1. ordered AlP0.25As0.5Sb0.25 (P-42m), Se at the P position (SeP), 1 in 8: SevenNet-0 (machine-learned potential) substitution energy -0.22 eV
2. Ba2TiSnO6 (P4/mmm): GGA-PBEsol a 5.723 Å, unit cell dimension c 4.067 Å, crystallographic density D_x 6.697 g cm⁻³, mean nearest-neighbour distance 2.166 Å, average distance between Ba and its 12 nearest neighbours 2.867 Å
3. perovskite rubidium manganese trifluoride, Ga at the Mn position (GaMn), 1 in 8: DFT-LDA calculated width of the largest electronic gap close to E_F 0.967 eV, calculated HOMO-LUMO gap 0.101 eV
4. Cd2MgZnTe4 (P-42m): RPBE V/N 35.9 Å^3/atom
5. GeSSe (P3m1), freestanding sheet, 2 layers: DFT-LDA (remark: doubtful) vacuum work function 5.81 eV
6. FeB (Pnma): GGA-PBEsol magnetic moment 0.55 μB/atom [lab value: saturation moment per atom = 0.56 μB (extrapolated to 0 K)]
7. stannite CZGS, neutral Ge-site vacancy (VGe), 32-atom cell, from the pure elements: PET-OMat-S (machine-learned potential) formation enthalpy 3.10 eV
8. ordered Cd0.125Hg0.25Zn0.625S (Pm): DFT-LDA crystallographic density D_x 5.498 g cm⁻³, mean nearest-neighbour distance 2.334 Å, a 6.767 Å, lattice parameter b 3.853 Å, unit cell dimension c 12.70 Å, β (conventional cell) 90.10 deg
9. cubic boron arsenide (F-43m): r2SCAN+D3(BJ) G_Hill 139.5 GPa, VRH Young's modulus 317.2 GPa, second-order elastic constant C11 295.5 GPa, second-order elastic constant C12 70.74 GPa, second-order elastic constant C44 161.2 GPa, Voigt-Reuss-Hill Poisson ratio ν_VRH 0.137 [lab value: shear modulus = 128 GPa (zinc blende, single crystal, from measured elastic constants), Young's modulus = 388 GPa (cubic, single crystal), C11 = 285 GPa (zinc blende, single crystal, surface acoustic waves and picosecond ultrasonics), C12 = 79.5 GPa (zinc blende, single crystal, from C11 and literature bulk modulus), C44 = 149 GPa (cubic, single crystal, 298 K), Poisson's ratio = 0.22 (cubic)]
10. HgZn3S4 (P3m1), (11-20) surface, 7.7 Å film: HSE06@PBE ionization potential (IP) 6.66 eV
11. In3Se2S (Cm): PBE+D3 average electron effective mass 0.09 m_e
12. sodium carbide (I41/acd), (110) slab, 9.5 Å film: AM05 (remark: doubtful: it includes the strain energy of another functional's geometry) surface formation energy 0.46 J/m2
13. Ba2TiRuO6 (P4/mmm): RPBE+U electronic DOS in a window of about ±0.4 eV centered on the Fermi energy 0.381 states/eV per atom
14. ordered CaI0.25Br1.75 (Cm): r²SCAN crystallographic density D_x 3.431 g cm⁻³, mean nearest-neighbour distance 2.914 Å, a 13.33 Å, lattice parameter b 8.752 Å, unit cell dimension c 9.554 Å, β (conventional cell) 132.7 deg
15. fergusonite yttrium niobate: HSE06@PBE calculated band gap E_g 5.57 eV [lab value: optical gap = 4.4 eV (luminescence excitation spectrum)]
16. InAlPSb (R3m), (11-20) surface, 4.3 Å film: HSE06@PBE calculated minimum direct energy gap 2.441 eV
17. ordered In0.6Al0.4P0.6As0.4 (Cm), (010) slab, 6.1 Å film: GGA-PBE EA 4.64 eV
18. TiPBr (P3m1): PET-OMat-S+D3(BJ) (machine-learned potential) V/N 20.8 Å^3/atom
19. cubic barium disilicide, Sb at the Si position (SbSi), 1 in 16: PW91 calculated HOMO-LUMO gap 0.000 eV
20. LaNiSi2 (Cmcm): DFT-LDA electronic DOS in a window of about ±0.2 eV centered on the Fermi energy 0.443 states/eV per atom
21. Si5C (Imm2), (100) slab, 7.1 Å film: WC vacuum work function 4.82 eV
22. Li16Nb2N8O (R-3), neutral Li-site vacancy (VLi) (next to 5 Li and 4 N), 27-atom cell: GGA-PBE mean outward relaxation of the nearest neighbours around the defect -0.070 Å, maximum atomic displacement in the host lattice 0.297 Å
23. FeSi-type RhSn: DFT-LDA a 5.094 Å, crystallographic density D_x 11.13 g cm⁻³, mean nearest-neighbour distance 2.667 Å, shortest interatomic distance 2.667 Å [lab value: a = 5.131 Å (FeSi type (B20), X-ray diffraction)]
24. RhCo (R-3m), (11-20) surface, 6.5 Å film: GGA-PBEsol mean nearest-neighbour distance 2.463 Å, separation of the film's two opposite outermost atomic planes 5.100 Å, shortest interatomic distance 2.369 Å